ordered AlSe0.5S0.5, nanosheet / r2SCAN (remark: without LO-TO splitting) / highest phonon wavenumber at q = 0 (without LO–TO splitting): 480 cm-1
Al3PAs2 in P3m1, no. 156 / PBEsol (remark: without LO-TO splitting) / highest phonon wavenumber at q = 0 (without LO–TO splitting): 426 cm-1
Ta2WC3 in Cmcm / PBEsol (remark: without LO-TO splitting) / highest phonon wavenumber at q = 0 (without LO–TO splitting): 665 cm-1
SrPtSb in P-6m2, no. 187, lattice parameters set to BaPtSb values / PBEsol (remark: without LO-TO splitting) / highest phonon wavenumber at q = 0 (without LO–TO splitting): 178 cm-1
TaCrN2 in P-6, no. 174 / MACE-MPA-0 (machine-learned potential) (remark: without LO-TO splitting) / highest phonon wavenumber at q = 0 (without LO–TO splitting): 569 cm-1
CdTiO2S in P4/mmm, no. 123 / SevenNet-0 (machine-learned potential) (remark: without LO-TO splitting) / highest phonon wavenumber at q = 0 (without LO–TO splitting): 428 cm-1
Ga2PN in P-4m2, no. 115, at 4 GPa / PBE (remark: without LO-TO splitting) / highest phonon wavenumber at q = 0 (without LO–TO splitting): 494 cm-1
ordered Ge0.25Si0.75 in C2/m, no. 12, at 1 GPa / PET-OMat-S (machine-learned potential) (remark: without LO-TO splitting) / highest phonon wavenumber at q = 0 (without LO–TO splitting): 500 cm-1; vs experiment: Ge0.25Si0.75 (diamond-type random alloy, Fd-3m): highest zone-centre phonon = 502 cm⁻¹ (film, 300 K, Raman scattering)
Cd2SnGeO6 in R3, no. 146 / MACE-MPA-0 (machine-learned potential) (remark: without LO-TO splitting) / highest phonon wavenumber at q = 0 (without LO–TO splitting): 675 cm-1
trigonal Te in P3121, -2% biaxial strain in the (0001) plane / r2SCAN (remark: without LO-TO splitting) / highest phonon wavenumber at q = 0 (without LO–TO splitting): 140 cm-1; vs experiment: unstrained Te (trigonal, P3121): highest zone-centre phonon = 140 cm⁻¹ (300 K, Raman scattering)
CaSi2 in P4_132, no. 213 / PBEsol (remark: without LO-TO splitting) / highest phonon wavenumber at q = 0 (without LO–TO splitting): 460 cm-1; vs experiment: CaSi2 (layered Zintl phase, R-3m): highest zone-centre phonon = 415 cm⁻¹ (powder, Raman spectroscopy)
Al3P2As in P3m1 / PBEsol+D3(BJ)-ATM (remark: without LO-TO splitting) / highest phonon wavenumber at q = 0 (without LO–TO splitting): 445 cm-1